{"compound": "AlN", "space_group": "F-43m", "method": "PBE+D3+SOC", "volume [Å³/atom]": 10.6, "measured": "AlN (P63mc): volume = 10.43 Å³/atom (diffraction)"}
{"compound": "Rb2MnTe2", "space_group": "Ibam", "system": "at 8 GPa", "method": "DFT (PBE)", "largest atomic spin magnetic moment [μ_B]": 4.704}
{"compound": "ReTiS₄", "space_group": "P6̄m2", "method": "r²SCAN+D3(BJ)", "mean density of states in a window of roughly ±0.2 eV centred on E_F [states/eV per atom]": 0.472, "spin polarization around the Fermi energy [%]": 55.78, "largest atomic spin magnetic moment [μ_B]": 0.415}
{"compound": "ScInSe₃", "space_group": "P6₃/mmc", "method": "DFT (PBE)", "remark": "doubtful: the gap is so narrow that the bands may be inverted", "electron band mass [m₀]": 0.05}
{"compound": "Eu₃O₂S", "space_group": "P3̄m1", "method": "DFT (PBEsol)", "formation energy from the elements [eV/atom]": -2.67}
{"compound": "SnPbAg₂S₄", "space_group": "C2/m", "method": "SCAN", "remark": "doubtful: it includes the strain energy of another functional's geometry", "formation energy from the elements [eV/atom]": -0.33}
{"compound": "MoTiN₂", "space_group": "P6̄m2", "method": "r²SCAN+D3(BJ)+SOC", "volume [Å³/atom]": 9.6}
{"compound": "Si₃C₅", "space_group": "P4̄3m", "system": "-1.5% biaxial strain in the (001) plane", "method": "HSE06@PBE", "calculated smallest valence-to-conduction band gap at the same k-point [eV]": 2.167}
{"compound": "B2 RuZr", "method": "MS2", "mean density of states in a window of roughly ±0.2 eV centred on E_F [states/eV per atom]": 0.270, "⟨v_F⟩ [10⁵ m/s]": 7.059}
{"compound": "PbSnS₂", "space_group": "P4/mmm", "system": "+4.5% shear strain between [110] and [001]", "method": "DFT (PBEsol)", "average nearest-neighbor distance [Å]": 2.913, "minimum first-shell distance around Pb [Å]": 2.913, "maximum distance from Pb to its first-shell neighbors [Å]": 2.915}
{"compound": "InGaSb2", "space_group": "P3m1", "method": "DFT (PBEsol)", "lattice parameter a [Å]": 4.452, "c lattice constant [Å]": 7.358, "mass density [g/cm3]": 5.628, "average nearest-neighbor distance [Å]": 2.698}
{"compound": "In₂Ba₃O₆", "space_group": "I4/mmm", "system": "-2.4% biaxial strain in the (100) plane", "method": "DFT (PBEsol)", "strain energy E_s [meV per atom]": 8.614, "mean biaxial stress (tension positive) [GPa]": -3.415}
{"compound": "SnZnP₂", "space_group": "I4̄2d", "system": "on the lattice of ZnSnAs2", "method": "HSEsol", "calculated energy band gap [eV]": 0.99, "measured": "unstrained SnZnP2 (I-42d): band gap = 1.45 eV (298 K)"}
{"compound": "Cr₂CuS₂Te₂", "space_group": "Cm", "method": "MACE-MPA-0 (machine-learned potential)", "lowest zone-centre optic mode frequency (negative when imaginary) [cm-1]": 66.88}
{"compound": "ordered Ta₀.₅Nb₀.₅N", "space_group": "P3m1", "method": "LAK", "mean density of states in a window of roughly ±0.2 eV centred on E_F [states/eV per atom]": 0.221, "⟨v_F⟩ [10⁵ m/s]": 3.250}
{"compound": "Na2V3S6Te", "space_group": "P-62m", "system": "+3.38% shear strain between [0001] and [1-100]", "method": "r2SCAN meta-GGA", "calculated energy band gap [eV]": 0.00}
{"compound": "Ti₃ZrSi₂Ge₂", "space_group": "Pm", "method": "PET-OMAD-S (machine-learned potential)", "Hill-averaged shear modulus G_H [GPa]": 82.41, "aggregate Young's modulus Y (VRH) [GPa]": 205.4, "ν_VRH": 0.246, "speed of sound (longitudinal, polycrystalline) [km s⁻¹]": 6.532, "transverse wave speed c_T in a polycrystalline solid [km s⁻¹]": 3.789, "θ_D^el [K]": 499.2}
{"compound": "Cr₄InCuS₈", "space_group": "F4̄3m", "method": "rSCAN", "largest atomic spin magnetic moment [μ_B]": 3.055, "measured": "ordered moment = 2.54 μB (A-site ordered spinel (breathing pyrochlore), for Cr, 2 K, powder neutron diffraction)"}
{"compound": "GaAgK₂F₆", "space_group": "Fm3̄m", "method": "CHGNet 0.3.0 (machine-learned potential)", "volume [Å³/atom]": 16.4}
{"compound": "Zn₅MgO₆", "space_group": "P4̄m2", "system": "+1.5% uniaxial strain along [100], other dimensions held", "method": "PET-OMAD-S (machine-learned potential)", "strain energy E_s [meV per atom]": 1.733, "uniaxial stress (tension positive) [GPa]": 3.094}
{"compound": "ZrPtS2Se2", "system": "sheet, +1.5% uniaxial strain in its plane, at right angles to a shortest lattice vector", "method": "HSE06@PBE", "remark": "doubtful", "E_vac − E_CBM [eV]": 4.64}
{"compound": "Ru₃WN₄", "space_group": "P3̄m1", "method": "PET-MAD-S 1.6 (machine-learned potential)", "volume [Å³/atom]": 10.2}
{"compound": "SnSSe", "space_group": "Cc", "system": "+1.6% uniaxial strain along [010]", "method": "DFT (PBEsol)", "remark": "doubtful", "hole conductivity effective mass (directional harmonic mean) [m₀]": 0.451}
{"compound": "TiAs", "space_group": "Fm3̄m", "method": "DFT (PBE)", "lattice parameter a [Å]": 5.189, "mass density [g/cm3]": 5.836, "average nearest-neighbor distance [Å]": 2.595, "minimum first-shell distance around As [Å]": 2.595, "maximum distance from As to its first-shell neighbors [Å]": 2.595}